A two-dimensional (2D) nanosheet of W3NbS8 (Cm) (1 layer thick) was studied in LDA, where its N(E) within ~0.2 eV of EF equals 0.303 states/eV per atom.
Cu was studied in PBE, where its N(E) within ~0.2 eV of EF equals 0.293 states/eV per atom and its Fermi-surface average of vF equals 11.08 10⁵ m/s.
Within PBE, the (10-10) VZrC2 surface (R-3m) (slab thickness = 4.5 Å) is found to have a N(E) within ~0.2 eV of EF of 0.781 states/eV per atom.
Within PBEsol, the (100) orthorhombic PdSi surface (slab thickness = 8.3 Å) is found to have a N(E) within ~0.2 eV of EF of 0.384 states/eV per atom.
Within PBEsol, the (100) surface of TiCd (P4/nmm) (7.2 Å film) is found to have a N(E) within ~0.2 eV of EF of 1.339 states/eV per atom.
Within PBE, the (100) NbScB2 surface (Pmn2_1) (slab thickness = 9.5 Å) is found to have a N(E) within ~0.2 eV of EF of 0.586 states/eV per atom.
NbTaC2 (P4/mmm) was studied in RPBE, where its N(E) within ~0.2 eV of EF equals 0.329 states/eV per atom and its Fermi-surface average of vF equals 8.737 10⁵ m/s.
the (010) Al3Ni2Co surface (Cmmm) (slab thickness = 6.1 Å) was studied in PBE, where its N(E) within ~0.2 eV of EF equals 0.498 states/eV per atom and its largest on-site spin moment equals 0.000 μB.
Within PBEsol, the (001) Al12Ta surface (Im-3) (slab thickness = 7.7 Å) is found to have a N(E) within ~0.2 eV of EF of 0.404 states/eV per atom.
Within PBE+D2, rock salt CrN (Fm-3m) (remark: not the ground state) is found to have a N(E) within ~0.2 eV of EF of 1.179 states/eV per atom, a Fermi-surface average of vF of 2.225 10⁵ m/s, a spin polarization near the Fermi level of 70.84 % and a largest on-site spin moment of 2.022 μB. As measured, it has an ordered moment of 2.4 μB (for Cr, in the orthorhombic phase below the Néel point, by neutron diffraction).
Within LDA, the (100) NiTiSi2 surface (Pmn2_1) (slab thickness = 5.7 Å) is found to have a N(E) within ~0.2 eV of EF of 0.724 states/eV per atom.
tetragonal WSi2 (I4/mmm) was studied in r²SCAN, where its N(E) within ~0.2 eV of EF equals 0.071 states/eV per atom.